{"formula": "Ga2AlN3", "sg": "#156", "case": "+2% biaxial strain in the (0001) plane, other dimensions held", "xc": "GLLB-SC", "calculated Eg [eV]": 3.7, "measured": "Ga2AlN3 (alloy, P63mc): band gap = 4.09 eV (film, photoluminescence peak)"}
{"formula": "CH8N4O4S", "sg": "#2", "case": "at 0.5 GPa", "xc": "DD-r²SCANH", "calculated min. direct gap [eV]": 9.546}
{"formula": "MnCo4In3", "sg": "#166", "case": "+1.5% biaxial strain in the (0001) plane", "xc": "PBEsol", "perpendicular strain ε⊥ along the (0001) normal [%]": -0.899}
{"formula": "Sr2CoAuIn4", "sg": "Amm2", "xc": "HISS", "calculated Eg [eV]": 0.0}
{"formula": "SeO3", "sg": "Cmcm", "case": "at 2 GPa", "xc": "OFR2", "remark": "doubtful", "directionally averaged hole effective mass (harmonic mean) [mₑ]": 2.837}
{"formula": "Zr2Co4MgZn", "sg": "Amm2", "xc": "r²SCAN", "DOS within ~0.2 eV of EF [states/eV per atom]": 0.410}
{"formula": "Co2Ag2CuIr", "sg": "C2/m", "xc": "r²SCAN", "mean atomic volume [A^3/atom]": 14}
{"formula": "ordered Cd0.75Zn0.25S0.75Se0.25", "sg": "#160", "xc": "PET-OMat-S (machine-learned potential)", "remark": "without LO-TO splitting", "highest phonon wavenumber at q = 0 (without LO–TO splitting) [cm⁻¹]": 255}
{"formula": "NiAs-type TiTe", "sg": "P63/mmc", "xc": "GW (G0W0 from PBEsol)", "DOS within ~0.2 eV of EF [states/eV per atom]": 0.655, "Fermi velocity averaged over the Fermi surface [10⁵ m/s]": 2.289}
{"formula": "AgGaOS", "sg": "#14", "xc": "GW (G0W0 from r²SCAN)", "calculated min. direct gap [eV]": 2.059, "median optical excitation energy [eV]": 7.083}
{"formula": "Sn2GeSeTe2", "sg": "P3m1", "case": "-2% biaxial strain in the (0001) plane", "xc": "r²SCAN", "ΔE vs. the undeformed cell [meV atom⁻¹]": 5.598, "average in-plane stress (tensile positive) [GPa]": -1.478}
{"formula": "Cu2GeSe3", "sg": "#36", "xc": "PET-OMat-S (machine-learned potential)", "remark": "without LO-TO splitting", "highest phonon wavenumber at q = 0 (without LO–TO splitting) [cm⁻¹]": 256}
{"formula": "Pb4Cd2O4BrCl3", "sg": "P1", "case": "+1.5% biaxial strain in the (010) plane", "xc": "r²SCAN+rVV10", "calculated min. direct gap [eV]": 2.790}
{"formula": "PbZrO3", "sg": "#148", "case": "+1.5% uniaxial strain along [0001]", "xc": "SevenNet-0 (machine-learned potential)", "mean atomic volume [A^3/atom]": 18, "measured": "unstrained PbZrO3 (Pbam): volume = 14.25 Å³/atom (300 K, diffraction)"}
{"formula": "CuCrO2", "sg": "#194", "case": "spins parallel", "xc": "r²SCAN", "mean atomic volume [A^3/atom]": 11, "measured": "CuCrO2 (P63/mmc): volume = 10.92 Å³/atom (diffraction)"}
{"formula": "ordered Mg0.25Cd0.75Se0.25Te0.75", "sg": "#38", "xc": "HSE06", "calculated Eg [eV]": 1.6}